{"compound": "CaZn2", "space_group": "Imma", "method": "WC", "DOS near E_F (about ±0.2 eV) [states/eV per atom]": 0.527}
{"compound": "LiCa2Co3O6", "space_group": "Fmmm", "method": "DFT (r2SCAN)", "magnetization M [μB per atom]": 0.00}
{"compound": "AlBNP", "space_group": "P-6m2", "system": "uniaxially strained by +1% along [11-20]", "method": "PBE+D3(BJ)", "strain energy per atom [meV atom⁻¹]": 1.649, "uniaxial stress (+ tensile, − compressive) [GPa]": 3.740}
{"compound": "SiGe", "space_group": "Ama2", "system": "-0.8% uniaxial strain along [100]", "method": "PBE0", "theoretical bandgap energy [eV]": 1.61, "observed": "Si0.5Ge0.5 (alloy, amorphous): optical gap = 1.43 eV (film, hydrogenated a-Si,Ge:H, about 50 at.% Ge, magnetron sputtered, Tauc plot)"}
{"compound": "TiBiFe2O6", "space_group": "R3", "system": "at 1.5 GPa", "method": "DFT (LDA)", "remark": "not the ground state", "magnetization M [μB per atom]": 0.90}
{"compound": "InGaAl2N4", "space_group": "P3m1", "system": "biaxially strained by +1% in the (0001) plane", "method": "DFT (PBE)", "strain perpendicular to the (0001) plane [%]": -0.506}
{"compound": "InBAsSb", "space_group": "R3m", "system": "at 3 GPa", "method": "DFT (PBE)", "DOS near E_F (about ±0.2 eV) [states/eV per atom]": 0.329, "Fermi-surface average of v_F [10⁵ m/s]": 9.338}
{"compound": "SnSi5", "space_group": "P3m1", "method": "PET-MAD-S 1.6 (machine-learned potential)", "remark": "without LO-TO splitting", "maximum zone-center phonon frequency (no LO-TO splitting) [cm^-1]": 494}
{"compound": "La5Sn3", "space_group": "P63/mcm", "method": "PET-MAD-S 1.6 (machine-learned potential)", "lowest zone-center optical phonon frequency (negative if imaginary) [cm^-1]": 15.52}
{"compound": "NbW3S8", "space_group": "Pmm2", "system": "biaxially strained by +2.4% in the (010) plane", "method": "DFT (LDA)", "theoretical bandgap energy [eV]": 0.00}
{"compound": "WNbS4", "space_group": "P-6m2", "method": "DFT (LDA)", "volume [Å^3/atom]": 17.5}
{"compound": "Ba3ZrSn2O9", "space_group": "Cmmm", "method": "DFT (PBE)", "electron effective mass m* [m₀]": 0.29}
{"compound": "Sc2InGaO6", "space_group": "P-6m2", "method": "DFT (PBE)", "electron effective mass m* [m₀]": 0.40}
{"compound": "NaCl-type BaO", "method": "DFT (r2SCAN)", "hole effective mass (harmonic mean over directions) [m₀]": 1.017}
{"compound": "HfZrN2", "space_group": "P4/mmm", "system": "9 GPa", "method": "DFT (PBEsol)", "DOS near E_F (about ±0.2 eV) [states/eV per atom]": 0.296, "Fermi-surface average of v_F [10⁵ m/s]": 10.41}
{"compound": "RbAuSe", "space_group": "Cmcm", "system": "biaxially strained by +3% in the (001) plane", "method": "DFT (PBEsol)", "cell parameter a [angstrom]": 6.964, "lattice parameter b [angstrom]": 8.609, "c [angstrom]": 6.633, "mass density [g cm⁻³]": 6.036, "avg. NN distance r_NN [angstrom]": 2.785, "shortest Rb nearest-neighbour distance [angstrom]": 3.507, "observed": "RbAuSe (Cmcm): a = 6.782, b = 8.332, c = 6.744 Å (diffraction, on the paper's own axes)"}
{"compound": "Hf3NbO8", "space_group": "P4/mmm", "method": "DFT (PBE)", "formation energy [eV atom⁻¹]": -3.18}
{"compound": "LiNiSiO4", "space_group": "Imma", "method": "DFT (r2SCAN)", "theoretical gap between occupied and unoccupied bands at the sampled k-points (may overestimate the band gap, reported as 0 below 0.1 eV) [eV]": 0.24}
{"compound": "CdS", "space_group": "P6_3mc", "system": "in the CdSe lattice", "method": "DFT (r2SCAN)", "bulk modulus K [GPa]": 32, "observed": "unstrained CdS (greenockite, P63mc): bulk modulus = 60.7 GPa (single crystal, 298 K, adiabatic, constant electric field)"}
{"compound": "hexagonal La2O3", "space_group": "P-3m1", "system": "biaxially strained by +3% in the (0001) plane", "method": "DFT (PBE)", "lowest zone-center optical phonon frequency (negative if imaginary) [cm^-1]": 96.81, "one-third of the trace of the high-frequency dielectric tensor": 4.802, "observed": "unstrained La2O3 (P-3m1): electronic permittivity = 4 (refractive index squared)"}
{"compound": "WPCl", "space_group": "P-6m2", "method": "rev-vdW-DF2", "DOS near E_F (about ±0.2 eV) [states/eV per atom]": 0.670}
{"compound": "In4Sb3As", "space_group": "P3m1", "system": "in the Ga4Sb3As lattice", "method": "DFT (PBE)", "avg. NN distance r_NN [angstrom]": 2.623, "average distance from the In site to its 4 nearest neighbors [angstrom]": 2.645}
{"compound": "orthorhombic PtSi", "system": "biaxially strained by -4.5% in the (001) plane", "method": "MS2", "theoretical bandgap energy [eV]": 0.00, "observed": "unstrained PtSi (B31, Pnma): band gap = 0 eV (a metal, no gap)"}
{"compound": "Al4TeSeS2", "space_group": "P3m1", "system": "biaxially strained by +0.5% in the (0001) plane", "method": "SevenNet-l3i5+D3(BJ) (machine-learned potential)", "remark": "without LO-TO splitting", "maximum zone-center phonon frequency (no LO-TO splitting) [cm^-1]": 518}